Simulation summary

double perovskite Ca3TeO6 (11-2) by r2SCAN meta-GGA -> γ_surf 1.41 J/m^2
TaFeP (210) (No. 62) by RPBE (remark: on (210), next to Fe and Ta) -> RPBE activation energy for N2 dissociation from the gas phase 0.96 eV, dissociation barrier of adsorbed N2 (RPBE) 1.45 eV, E_TS for N2 dissociation in RPBE 0.96 eV, RPBE energy of N2 fragments coadsorbed on neighboring sites 0.56 eV
Li2SrSiO4 (No. 152) by r²SCAN+U ΔSCF, scaled to measurement -> estimated energy of the first Ce³⁺ 4f–5d absorption band 3.34 eV
ZnBeTe2 (No. 122) by r²SCAN+rVV10 -> shear elastic modulus 33 GPa, elastic modulus (E) 83 GPa
GaAl2P3 (No. 36), hydrogen in an interstitial position by r2SCAN meta-GGA (remark: may include the filling of a band) -> binding energy E_b of one inserted H atom -2.03 eV
ordered Zn2Ga0.5Al2.5S6 (No. 1) by GLLB-SC -> computed GLLB-SC direct–fundamental gap difference 0.05 eV
Ti4Ru2RhPb2 (No. 139) by r2SCAN meta-GGA -> ΔH_f -0.47 eV atom⁻¹
NbPS (No. 71) by r²SCAN+rVV10 -> B_0 153 GPa
Ni9RuCu2 (No. 164), hydrogen in an interstitial position by r2SCAN meta-GGA -> excess volume of the cell with one added H atom over the pristine cell 2.1 Å^3, change in total cell magnetisation on addition of one hydrogen atom -0.63 Bohr magnetons
Ca4Ni4CrO3(PO4)(P2O7)3 (No. 1) by r²SCAN+U -> net magnetization 0.00 T, energy of the lowest non-ferromagnetic order relative to the ferromagnetic state -24.8 meV per magnetic atom
Mn4RuSiB2 (112) (No. 140) by r2SCAN meta-GGA -> γ_surf 2.26 J/m^2
CuCrO4 (No. 2) by r²SCAN+U+rVV10 -> ΔH_f -1.33 eV atom⁻¹
CsRbNi9In11 (R3m) by r²SCAN+rVV10 -> crystallographic density D_x 6.71 g/cm³, decomposition energy ΔE_d (compound minus competing phases) 63 meV atom⁻¹, cohesion energy 3.57 eV atom⁻¹, electronic density of states at the Fermi level N(E_F) 0.40 per eV per atom
Al3BN4 (No. 8) by r²SCAN+rVV10 -> volume per atom 9.2 Å³ per atom
Ni3Si5P (No. 44) by r2SCAN meta-GGA -> crystallographic density D_x 4.85 g/cm³, decomposition energy ΔE_d (compound minus competing phases) 98 meV atom⁻¹, cohesion energy 4.79 eV atom⁻¹, electronic density of states at the Fermi level N(E_F) 0.32 per eV per atom
tetragonal LaVO4 (100) (No. 141) by r2SCAN meta-GGA -> γ_surf 0.52 J/m^2
MoB (No. 141) by r2SCAN meta-GGA -> volume per atom 10.3 Å³ per atom; vs experiment: volume = 10.23 Å³/atom (diffraction)
WNi9Pt2 (No. 71) by r2SCAN meta-GGA -> ΔH_f -0.05 eV atom⁻¹
CaO (P63/mmc) by r2SCAN meta-GGA -> ΔH_f -3.13 eV atom⁻¹; vs experiment: CaO (Fm-3m): formation enthalpy = -636 kJ/mol (298 K)
BaY2Pd3 (No. 63) by r2SCAN meta-GGA -> ΔH_f -0.78 eV atom⁻¹
SbS (No. 164) by r²SCAN+D4 -> B_0 31 GPa
La4Ti3O12 (No. 2) by r2SCAN meta-GGA -> volume per atom 13.1 Å³ per atom; vs experiment: La4Ti3O12 (R-3): volume = 12.33 Å³/atom (diffraction)
Li3InSiTeSe4 (No. 4) by r2SCAN meta-GGA -> ΔH_f -0.92 eV atom⁻¹
LiGdHg22Cd8S32 (P-42m) by r²SCAN+rVV10 -> crystallographic density D_x 6.64 g/cm³, decomposition energy ΔE_d (compound minus competing phases) 53 meV atom⁻¹, cohesion energy 2.49 eV atom⁻¹
inverse spinel NiFe2O4 (No. 74) by r2SCAN meta-GGA -> ΔH_f -1.59 eV atom⁻¹; vs experiment: NiFe2O4 (alloy, Fd-3m): formation enthalpy = -1071 kJ/mol (298.15 K, assessed experimental thermochemistry)
ordered HfTe0.5S1.5 (No. 166) by r²SCAN+rVV10 -> volume per atom 24.7 Å³ per atom
Cs6Rb3Al3H4F14 (Immm) by r2SCAN meta-GGA -> shear elastic modulus 17 GPa, elastic modulus (E) 45 GPa
Al2Si4O10(O2) (No. 2) by r²SCAN+rVV10 -> exfoliation energy per unit area 15.7 meV/Å^2
Li3Pr2(BO3)3 (No. 14) by r2SCAN meta-GGA (remark: 4f moments left out) -> net magnetic moment μ 0.00 μ_B/atom
MgIn2Te4 (No. 82) by a learned potential, on slabs that it relaxed and DFT didn't -> area-weighted surface energy of the Wulff shape (MLIP-relaxed slabs, no DFT relaxation) 0.55 J/m^2, area fraction of the dominant facet family in the Wulff shape (MLIP-relaxed slabs, no DFT relaxation) 38 %, equilibrium morphology flatness from MLFF-optimised slabs without DFT re-optimisation 1, elongation of the Wulff construction from slabs optimized with a machine learning interatomic potential but not with DFT 1.07, sphericity of the equilibrium crystal shape from slabs relaxed with a machine-learning potential rather than DFT 0.96
FeGa2O4 (No. 141) by r²SCAN+U -> B_0 191 GPa
BeSi2CN2 (Cmc21) by HSE06 hybrid DFT -> ΔH_f -0.92 eV atom⁻¹